{"compound": "K2ZnSiO4", "space_group": "Pc", "method": "PBE", "calculated density [g/cm3]": 3.21, "energy relative to competing phases [meV atom⁻¹]": 6, "cohesive energy [eV per atom]": 4.59}
{"compound": "LiAuS", "space_group": "Fddd, #70", "method": "r2SCAN+rVV10", "volume [A^3/atom]": 18.6, "experiment": "volume = 18.69 Å³/atom (153 K, diffraction)"}
{"compound": "La2NiVO6", "space_group": "P21/c", "method": "r2SCAN+U", "formation energy [eV per atom]": -2.99}
{"compound": "N3I", "space_group": "P21/m, #11", "method": "HSE06", "calculated minimum direct energy gap [eV]": 3.04}
{"compound": "V2F5", "space_group": "C2, #5", "method": "r2SCAN+U+rVV10", "degree of spin polarisation of a current flowing in the best direction [%]": 0.0, "maximal altermagnetic spin-splitting energy [eV]": 0.00, "average altermagnetic spin splitting [eV]": 0.000, "altermagnetic (AM) stabilisation energy ΔE = min(E_non-AM) − min(EAM) [meV per magnetic atom]": -8.0}
{"compound": "MnNi4Pt", "space_group": "Amm2", "system": "element: H", "method": "r2SCAN", "average binding energy Eb of H in the voids of the host lattice [eV per atom]": -0.06, "relative volume change on filling with hydrogen [%]": 2.8, "number of H atoms inserted per formula unit": 1, "energy of the H-filled structure relative to competing phases [meV atom⁻¹]": 53, "magnitude of the volume change per added H atom [Å3]": 2.0}
{"compound": "Gd5CuBi3", "space_group": "P63/mcm, #193", "method": "r2SCAN+rVV10", "volume [A^3/atom]": 27.2}
{"compound": "La2MoO6", "space_group": "P-3m1, #164", "method": "r2SCAN", "calculated minimum direct energy gap [eV]": 2.61, "experiment": "La2MoO6 (I-42m): band gap = 3.65 eV (powder, absorption edge from reflection spectrum)"}
{"compound": "Pd2AuAl", "space_group": "P4/mmm, #123", "method": "the RPA on formation and cohesion (on PBEsol's orbitals)", "formation energy from exact exchange plus RPA correlation (EXX+RPA) [eV per atom]": -0.65, "cohesive energy in the random-phase approximation [eV per atom]": 4.02}
{"compound": "SrCuSF", "space_group": "P4/nmm, #129", "method": "HSE06", "volume [A^3/atom]": 17.0, "experiment": "volume = 16.94 Å³/atom (diffraction)"}
{"compound": "Te4O11F2", "space_group": "C2", "method": "r2SCAN, quasi-harmonic to first order", "mean linear thermal expansion coefficient at 300 K from r2SCAN [ppm/°C]": 7.4, "mean αL (r²SCAN, 300–1000 K) [ppm/°C]": 9.3, "thermodynamic Gruneisen parameter γth at T = 300 K from the r2SCAN meta-GGA": 0.91, "thermal pressure coefficient αK_T at 300 K calculated with r²SCAN [MPa/K]": 2.37}
{"compound": "Ca4NiO5", "space_group": "R-3m, #166", "method": "r2SCAN", "calculated energy gap [eV]": 2.80}
{"compound": "IBrCl2", "space_group": "C2/m, #12", "method": "r2SCAN+D4", "calculated density [g/cm3]": 3.57, "energy relative to competing phases [meV atom⁻¹]": 71}
{"compound": "ReGaSi", "space_group": "P4/mmm, #123", "method": "r2SCAN", "volume [A^3/atom]": 13.6}
{"compound": "NaCa2P", "space_group": "P63/mmc, #194", "method": "r2SCAN+rVV10", "calculated density [g/cm3]": 1.89, "cohesive energy [eV per atom]": 2.77}
{"compound": "Co4P", "space_group": "P-421c, #114", "method": "r2SCAN", "formation energy [eV per atom]": -0.06}
{"compound": "elpasolite-type K2LiFeF6", "method": "r2SCAN+U", "formation energy [eV per atom]": -3.00}
{"compound": "Ba3SnO", "space_group": "I4/mcm, #140", "method": "r2SCAN", "calculated density [g/cm3]": 5.55, "cohesive energy [eV per atom]": 4.07, "N(EF) [per eV per atom]": 0.02}
{"compound": "TlLuS2", "space_group": "P-3m1, #164", "method": "HSE06", "formation energy [eV per atom]": -1.57}
{"compound": "Cs2RbAu(N3)2", "space_group": "C2/m, #12", "method": "r2SCAN+rVV10", "formation energy [eV per atom]": -0.24}
{"compound": "PbBr2", "space_group": "Fm-3m, #225", "method": "vdW-DF-cx", "calculated density [g/cm3]": 6.27, "experiment": "PbBr2 (Pnma): density = 6.66 g/cm³"}
{"compound": "Li4Cr2TcO7", "space_group": "P1, #1", "method": "r2SCAN+U", "formation energy [eV per atom]": -2.24}
{"compound": "TlEuI3", "space_group": "Cmcm, #63", "method": "PBE", "calculated density [g/cm3]": 5.56, "energy relative to competing phases [meV atom⁻¹]": 11, "cohesive energy [eV per atom]": 2.82}
{"compound": "LiGd2Os", "space_group": "Fm-3m", "method": "the Hubbard-I limit (on PBEsol, with multiplets scaled to measurement)", "f-ion valence in the Hubbard-I approximation": 3, "Hubbard-I charge-transfer energy ΔCT (filled bands → f shell) [eV]": 5.2}